Calculated properties

crystal	symmetry	system	measured	theory	remark	result
orthorhombic Cd1 F4 Mg1	Cmmm, #65	biaxially strained by +1.5% in the (010) plane (tetragonal {110})	-	HSE06@PBE	-	calculated largest eigenvalue gap in the neighborhood of the Fermi level 6.181 eV; calculated E_LUMO − E_HOMO 6.181 eV
monoclinic Mo1 Se1 Te7 W3	Pm, #6	-	-	PBE+D3(BJ)	-	average distance from Te to its 3 nearest neighbors 2.749 Å; average distance from Se to its 3 nearest neighbors 2.654 Å
cubic Lu1 Pd3 (111) surface	Pm-3m, #221	film 6.9 angstroms in thickness	-	PBEsol	-	specific surface energy 1.7 J/m^2
rhombohedral Ga1 In1 N2 (11-20) surface	R-3m, #166	film 9.5 angstroms in thickness	-	PBE+D3	doubtful: it includes the strain energy of another functional's geometry	specific surface energy 1.8 J/m^2
Ge2SiN4	Pm	-	-	PBEsol	-	average distance from Si to its 4 nearest neighbors 1.755 Å
trigonal Mo2 O9 W1	P-3m1, #164	-	-	PBEsol	-	formation enthalpy -2.0 eV atom⁻¹
monoclinic N2 Nb1 Ta1	Cm, #8	neutral tantalum-site vacancy (VTa) (site 1 of 2), 24-atom supercell, referenced to the pure elements	-	r2SCAN	-	ΔE_f 3.4 eV
2H-SiC (11-20) surface	P63mc, #186	H-terminated 9.2 Å slab	-	r2SCAN+D4	doubtful: it includes the strain energy of another functional's geometry	γ (relative to bulk and molecular H2) 0.159 J/m^2
orthorhombic B4 Hf1 Ta1	Immm, #71	-	-	PBE	-	mean density of states in a window of roughly ±0.4 eV centred on E_F 0.228 states/eV per atom
ZnS	R3m	Ag substituting for Zn (site 3 of 4), 1 in 16	-	PBEsol	-	lattice parameter a 3.787 Å; lattice parameter c 37.49 Å; mean dopant–neighbour distance over the 4 closest atoms 2.436 Å; relative variation of the volume per atom 0.795 %
monoclinic Ba1 C2 N2 S2	C2/c, #15	-	-	LDA	-	calculated largest eigenvalue gap in the neighborhood of the Fermi level 3.817 eV; calculated E_LUMO − E_HOMO 3.817 eV
cubic Li	Im-3m, #229	-	band gap = 0 eV (bcc, a metal, no gap)	PBE+rVV10L	-	calculated band gap E_g 0.0 eV
orthorhombic As1 In2 P1	Pmn21, #31	-	-	GFN1-xTB (tight binding)	-	Hill shear modulus 19.12 GPa; modulus of elasticity (Hill average) 51.83 GPa
Ga5As3Sb2	Cm	(010) surface, 4.2 Å film	-	PBE+D3(BJ)	-	conduction band minimum below the vacuum level 3.6 eV
S-MgCuAl2 (001) surface	-	film 10.7 angstroms in thickness	-	PBE	-	specific surface energy 1.4 J/m^2
orthorhombic Cr1 N3 Ti1 Zr1 (010) surface	Imm2, #44	film 4.4 angstroms in thickness	-	PBE	-	net magnetic moment μ 0.5 μB per atom
diopside (CaMgSi2O6)	C2/c	-	volume = 10.98 Å³/atom (diffraction)	LDA	-	cell volume per atom 11 Å^3/atom
rh-In2O3 (0001) surface	-	film 4.9 angstroms in thickness	bulk In2O3 (rhombohedral (corundum-type), from the matched diffraction card and hexagonal indexing, R-3c): optical gap = 3.08 eV (powder, UV-visible absorption)	revPBE	-	calculated band gap E_g 1.3 eV
trigonal C2 Pt1 Rb2	P-3m1, #164	-	-	PBE	-	formation enthalpy -0.1 eV atom⁻¹
Ga1 Se1	-	two-dimensional (2D) nanosheet	-	LDA	-	conduction band minimum below the vacuum level 4.2 eV
trigonal Al1 O3 Sc1	P3m1, #156	-	-	HSEsol	-	calculated band gap E_g 5.2 eV
cubic Hf1 O1 S1 (001) surface	P213, #198	film 5.6 angstroms in thickness	-	HSE06@PBE	-	ionization potential (IP) 6.4 eV
trigonal Al4 As3 Bi1	P3m1, #156	neutral aluminum-site vacancy (VAl) (site 3 of 4), 32 atoms/cell	-	HSE06	doubtful	cell spin magnetic moment 1 Bohr magnetons
V2CN	P4/mmm	-	-	LDA	-	cell volume per atom 8 Å^3/atom